Calculated properties

Task: estimate the HSE06 result for rhombohedral Ba₇BiB₆O₁₈ in R3̄, no. 148.
Answer: computed minimum direct band gap 1.15 eV

Q: What does GW (G0W0@r²SCAN) give for monoclinic titanium tin oxide Ti₃SnO₇ in P2₁/m, no. 11?
A: The computed minimum direct band gap is 3.10 eV, the bandgap calculated with spin–orbit coupling (SOC) is 2.87 eV and the computed minimum direct band gap with spin-orbit coupling is 3.10 eV.

Q: What does GW (G0W0@r²SCAN) give for orthorhombic barium copper tin selenide BaCu₂SnSe₄ in Ama2, no. 40?
A: The computed minimum direct band gap is 1.56 eV, the quasi-particle pole strength at the valence band top is 0.69, the quasiparticle weight at the conduction band minimum is 0.76, the bandgap calculated with spin–orbit coupling (SOC) is 1.53 eV and the computed minimum direct band gap with spin-orbit coupling is 1.53 eV.
Experiment gives BaCu2SnSe4 (Ama2) a band gap of 1.72 eV (orthorhombic) and a band gap of 1.72 eV (powder).

Q: What does GW (G0W0@r²SCAN) give for tetragonal copper gallium aluminum selenide Cu₂GaAlSe₄ in I4̄2m, no. 121?
A: The computed minimum direct band gap is 1.45 eV, the bandgap calculated with spin–orbit coupling (SOC) is 1.42 eV and the computed minimum direct band gap with spin-orbit coupling is 1.42 eV.
Experiment gives CuAl0.5Ga0.5Se2 (alloy) a band gap of 2.21 eV (single crystal, 10 K, from A exciton series, wavelength-modulated reflectivity).

Q: What does GW (G0W0@r²SCAN) give for tetragonal GaInCuAgTe₄ in I4̄, no. 82?
A: The computed minimum direct band gap is 1.14 eV, the bandgap calculated with spin–orbit coupling (SOC) is 0.97 eV and the computed minimum direct band gap with spin-orbit coupling is 0.97 eV.

Q: What does G0W0@PBE give for orthorhombic thorium selenide Th₂Se₅ in Pbcn, no. 60 (at the r²SCAN equilibrium geometry)?
A: The computed minimum direct band gap is 1.40 eV.

Q: What does GW (G0W0@r²SCAN) give for orthorhombic RePbO₄Cl in Pmn2₁, no. 31?
A: The computed minimum direct band gap is 5.83 eV, the bandgap calculated with spin–orbit coupling (SOC) is 5.37 eV and the computed minimum direct band gap with spin-orbit coupling is 5.50 eV.

Q: What does HSE06 give for rhombohedral Ce₂GeBr₂ in R3̄m, no. 166?
A: The computed minimum direct band gap is 0.89 eV.

Task: estimate the G0W0@HSE06 result for monoclinic strontium chromium oxide SrCrO₄ in P2₁/c, no. 14 (at the r²SCAN equilibrium geometry).
Answer: computed minimum direct band gap 5.41 eV

Task: estimate the HSE06 result for RbTi2Cl8 in P-1.
Answer: computed minimum direct band gap 0.21 eV

Q: What does GW (G0W0@r²SCAN) give for tetragonal Hf₂La₂O₅Se₂ in I4/mmm, no. 139?
A: The computed minimum direct band gap is 3.31 eV, the bandgap calculated with spin–orbit coupling (SOC) is 3.16 eV and the computed minimum direct band gap with spin-orbit coupling is 3.16 eV.

Task: estimate the HSE06 result for monoclinic lead gold oxide PbAu₃O₆ in C2/m, no. 12.
Answer: computed minimum direct band gap 1.02 eV

Q: What does evGW0 give for tetragonal scheelite BiVO4 in I41/a (on the r2SCAN structure)?
A: The computed minimum direct band gap is 3.68 eV.

Task: estimate the HSE06 result for rhombohedral indium tantalum chloride InTa₆Cl₁₈ in R3̄, no. 148.
Answer: computed minimum direct band gap 0.71 eV and bandgap calculated with spin–orbit coupling (SOC) 0.69 eV

Q: What does evGW0 give for monoclinic V₂Ba₂Te₂O₁₁ in P2₁/m, no. 11 (at the r²SCAN equilibrium geometry)?
A: The computed minimum direct band gap is 5.71 eV.

Task: estimate the r2SCAN result for trigonal lanthanum scandium iridium oxide LaScIrO₆ in P3̄1c, no. 163.
Answer: computed minimum direct band gap 0.86 eV and bandgap calculated with spin–orbit coupling (SOC) 0.70 eV